Calculated properties

[DFT (PBEsol)] NbCrGe (P-62m), +4.5% strain along the [0001] axis, no transverse cell relaxation: mean distance to the nearest neighbour = 2.532 Å, shortest distance from Cr to its first shell of neighbours = 2.426 Å, longest distance from Cr to its first shell of neighbours = 2.953 Å
[PBE+U] K2Ni3MnF12 (R-3m): lattice constant a = 7.192 Å, lattice constant c = 18.29 Å
[CHGNet 0.3.0+D3(BJ) (machine-learned potential)] Bi2Te2S (R-3m), +1.6% biaxial strain in the (0001) plane, other dimensions held: energy relative to the unstrained cell = 3.315 meV/atom, mean in-plane stress, positive in tension = 0.848 GPa
[GFN1-xTB (tight binding)] Si: bulk modulus = 84 GPa; vs experimental value: bulk modulus 97.9 GPa (298 K, adiabatic, Voigt-Reuss-Hill average)
[DFT (PBEsol)] sarcopside-type Ni3P2O8, pressure: 3 GPa: volume = 10 Å³/atom; vs experimental value: Ni3P2O8 (P21/c) at ambient pressure: volume 10.65 Å³/atom (diffraction)
[r2SCAN meta-GGA] BaSrNb2O6 (Fm-3m): volume = 13 Å³/atom
[optB88-vdW] InGaAsSb (Ima2) (remark: doubtful: it includes the strain energy of another functional's geometry): energy relative to the Pmm2 order = 1.718 meV/atom
[DFT-LDA] SrSnTi2O6 (P4/mmm) (remark: doubtful): mean electron effective mass = 0.57 m_e
[MACE-MPA-0 (machine-learned potential)] Na6AsPSe8 (P-4) (remark: doubtful): volume = 26 Å³/atom
[PET-OMat-S (machine-learned potential)] BiRuAl2O6 (R3): lowest optical phonon at the zone centre (negative if imaginary) = 126.8 cm⁻¹
[DFT (PBE)] half-Heusler YPtSb, -1% equibiaxial strain in (001) (remark: without LO-TO splitting): highest zone-center phonon frequency = 182 cm-1
[DFT (PBEsol)] ordered In0.8Al0.2N (C2/m), -1% equibiaxial strain in (001): volume = 12 Å³/atom
[DFT (PBE)] tetrataenite (NiFe), -1% equibiaxial strain in (001) (remark: without LO-TO splitting): highest zone-center phonon frequency = 291 cm-1
[DFT (PBEsol)] beta-Mo2N, -1.5% equibiaxial strain in (001): strain normal to the (001) plane = 1.517 %
[r2SCAN meta-GGA] CdS (P63mc), on the lattice of CdSe (remark: without LO-TO splitting): highest zone-center phonon frequency = 246 cm-1; vs experimental value: CdS (F-43m): highest zone-centre phonon 246 cm⁻¹ (film, 4.1 nm, 100 K, in situ resonant Raman)
[DFT (PBEsol)] VCuI2F (C2/m), pressure: 1.5 GPa: lattice constant a = 7.883 Å, lattice constant b = 7.426 Å, lattice constant c = 7.597 Å, density = 5.937 g/cm³, mean distance to the nearest neighbour = 2.391 Å, shortest distance from V to its first shell of neighbours = 1.971 Å
[r2SCAN meta-GGA] L12 ScPd3 (Pm-3m), keeping the LuPd3 lattice: bulk modulus = 119 GPa
[HSE06@PBE] Ge2N2O (Imm2), uniaxial [010] strain of +1.5%: computed band gap = 3.7 eV
[AM05] VC (Fm-3m), keeping the TiC lattice (remark: without LO-TO splitting): highest zone-center phonon frequency = 434 cm-1
[DFT (PBE)] Cs2YAsSe (P-6m2), uniaxial [11-20] strain of +0.8%: energy relative to the unstrained cell = 0.004 meV/atom, uniaxial stress, positive in tension = 0.025 GPa
[r2SCAN meta-GGA] ordered ZrS1.25Se0.75, atomically thin sheet, biaxial in-plane strain ε = +0.8% (remark: doubtful): mean electron effective mass = 0.47 m_e
[rSCAN] zinc-blende AlP (F-43m): mean electron effective mass = 0.32 m_e
[SevenNet-l3i5 (machine-learned potential)] NbRu3O8 (Cmmm), -1% equibiaxial strain in (100): volume = 11 Å³/atom
[PET-OMAD-S (machine-learned potential)] ordered Mg0.2Zn0.8O (C2/m), uniaxial [001] strain of +0.75%: energy relative to the unstrained cell = 0.406 meV/atom, uniaxial stress, positive in tension = 1.829 GPa
[optB88-vdW] MnNi2Zn (Pmmm) (remark: doubtful: it relaxed to a cell whose proportions differ from the given one's by over 8%): volume = 12 Å³/atom
[r2SCAN meta-GGA] HfNb2CN2 (P3m1), shear strain of +4.5% between the [1-100] and [0001] directions: density of states within about 0.2 eV of the Fermi level = 0.389 states/eV per atom, energy relative to the unstrained cell = 15.12 meV/atom, shear stress = 9.446 GPa
[DFT-LDA] cubic perovskite CsCdF3 (Pm-3m), -1.6% biaxial strain in the (001) plane (remark: doubtful): hole mass (harmonic mean over directions) = 0.893 m_e
[r²SCAN+D3(BJ)-ATM] SnHfO4 (F-43m): static dielectric constant = 4
[SevenNet-l3i5 (machine-learned potential)] PtNiS2 (Pmmm), +1.5% equibiaxial strain in (001): energy relative to the unstrained cell = 2.992 meV/atom, mean in-plane stress, positive in tension = 1.829 GPa
[r2SCAN meta-GGA] ordered Mg0.5Zn0.5Se (Cm), -0.8% equibiaxial strain in (100): computed band gap = 2.6 eV
[HSE06@PBE] cubic HfO2: computed smallest direct gap = 5.551 eV; vs experimental value: HfO2 (monoclinic, P21/c): smallest direct gap 5.61 eV (powder, 300 K, diffuse reflectance)
[DFT-LDA] ordered MoSe1.5Te0.5 (P3m1), uniaxial [11-20] strain of -0.5%: volume = 21 Å³/atom